First-principles data

optB88-vdW gives IrNbTaV (space group F-43m) a volume per atom of 15.8 Å³ per atom.
DFT (PBEsol) gives NaAsTe2 (space group R-3m) a volume per atom of 28.0 Å³ per atom.
DFT (PBEsol) gives C49-titanium disilicide a volume per atom of 13.9 Å³ per atom. When TiSi2 (Fddd) is measured, the volume is 14.14 Å³/atom (diffraction).
PET-OMAD-S+D3(BJ) (machine-learned potential) gives indium monoxide (InO) (space group I4/mmm) (+2% equibiaxial strain in (001)) a volume per atom of 18.3 Å³ per atom.
DFT (PBEsol) predicts that ordered Hf1.5Zr0.5CN (space group P4/mmm) has a volume per atom of 11.9 Å³ per atom.
MS-B86bl predicts that V2Mn (space group I4/mmm) (-1.5% biaxial strain in the (110) plane) has a volume per atom of 12.0 Å³ per atom.
OFR2 gives In5Mg3Pd4 (space group P-43m) a volume per atom of 20.8 Å³ per atom.
DFT-LDA predicts that SnGeSe4 (space group P-42c) has a volume per atom of 26.7 Å³ per atom.
r2SCAN meta-GGA predicts that Zn4HgCdS6 (space group P3m1) has a volume per atom of 21.5 Å³ per atom.
PET-OMAD-S (machine-learned potential) predicts that CaSnTe2 (space group P4/mmm) has a volume per atom of 31.3 Å³ per atom.
HSE06 hybrid DFT predicts that Li5Cl4F (space group R-3m) has a volume per atom of 15.0 Å³ per atom.
DFT-LDA predicts that AlSc3N (space group Pm-3m) has a volume per atom of 16.2 Å³ per atom.